First-principles data

Calculations on C2HfN5Sc (No. 63) with r2SCAN+rVV10 yield an average volume per atom of 10.6 Å³ per atom. Calculations on MnNaO2 (No. 59) with r2SCAN+U yield an average volume per atom of 10.8 Å³ per atom. When it is measured, the volume is 10.84 Å³/atom (diffraction). With r2SCAN, we obtain for BaC3P3O9NH10 (No. 2) an average volume per atom of 10.2 Å³ per atom. When it is measured, the volume is 10.11 Å³/atom (293 K, diffraction). Calculations on Ga4Si (No. 88) with r2SCAN yield an average volume per atom of 18.8 Å³ per atom. Calculations on Ag5BiSeS3 (P21) with r2SCAN+rVV10 yield an average volume per atom of 21.1 Å³ per atom. With r2SCAN, we obtain for AsMg6 (No. 59) an average volume per atom of 23.0 Å³ per atom. With r2SCAN, we obtain for GaGe14Sb (No. 216) an average volume per atom of 23.6 Å³ per atom. With r2SCAN+U+rVV10, we obtain for hohmannite (Fe2O(SO4)2·8H2O) (P-1) an average volume per atom of 8.9 Å³ per atom. Experiment gives it a volume of 9.30 Å³/atom (diffraction). Calculations on Bi2NiO6 (No. 136) with HSE06 yield an average volume per atom of 12.4 Å³ per atom. Calculations on FeGeF7 (C2221) with r2SCAN+U+rVV10 yield an average volume per atom of 11.3 Å³ per atom. With r2SCAN, we obtain for CoLaMnSn2 (No. 129) an average volume per atom of 22.6 Å³ per atom. Calculations on B3CoFe3 (No. 26) with r2SCAN yield an average volume per atom of 8.5 Å³ per atom. With r2SCAN+rVV10, we obtain for MgSe5Si2 (No. 2) an average volume per atom of 25.1 Å³ per atom. Calculations on CMgO5Si (No. 1) with r2SCAN+rVV10 yield an average volume per atom of 11.5 Å³ per atom. Calculations on filled skutterudite Fe4NaSb12 with r2SCAN yield an average volume per atom of 23.1 Å³ per atom. Calculations on Cu5O13Sc6V (No. 25) with r2SCAN+U yield an average volume per atom of 12.5 Å³ per atom.